With DSH, we obtain for MgZnO2 (space group Cmmm) (at 4.5 GPa) (remark: doubtful: the k-points may have missed a band edge, or a crossing of bands) a theoretical electronic band gap of 5.39 eV. In the lab, MgZnO2 (alloy, P63mc) shows a band gap of 4.5 eV (film).
With r²SCANh, we obtain for Fr3Cs3H2Cl4 (space group C2/m, No. 12) a theoretical electronic band gap of 3.86 eV.
With HSE06, we obtain for Mg2Hg3Zn3Se8 (space group P3m1, No. 156) a theoretical electronic band gap of 0.88 eV.
With HSE06, we obtain for YRuCoB2 (space group I-4m2) a theoretical electronic band gap of 0.00 eV.
With HSEsol, we obtain for MgHg3S2Se2 (space group R3m, No. 160) a theoretical electronic band gap of 0.00 eV.
With r²SCANh, we obtain for LiI (space group P6_3mc, No. 186) a theoretical electronic band gap of 5.63 eV. When LiI (P63mc) is measured, the optical gap is 6.12 eV (film, exciton spectrum).
Calculations on Li3TbBi2 (space group P-3m1, No. 164) with HSE06 yield a theoretical electronic band gap of 0.00 eV.
Calculations on LuScCu2O2S2 (space group P4mm, No. 99) with B1WC yield a theoretical electronic band gap of 2.50 eV.
With PBEsol, we obtain for Ag2HgGeS2Te2 (space group C2) (remark: doubtful: the gap is so narrow that the bands may be crossed or inverted) a theoretical electronic band gap of 0.09 eV.
With HSE12s, we obtain for Bi2GeO5 (space group Cmc2_1, No. 36) (biaxially strained by +1.5% in the (100) plane, cell otherwise fixed) a theoretical electronic band gap of 3.92 eV. Experiment gives Bi2GeO5 (orthorhombic, Cmc21) an optical gap of 3.35 eV (powder, nanostructure, from absorption edge near 370 nm, nanosheet microflowers, UV-vis diffuse reflectance).
Calculations on Al4CN2O (space group I-42m, No. 121) (pressure: 3 GPa) with HSE06 yield a theoretical electronic band gap of 3.05 eV.
Calculations on Mg5ZnO6 (space group P-6m2) with PBE0-1/3 yield a theoretical electronic band gap of 5.90 eV.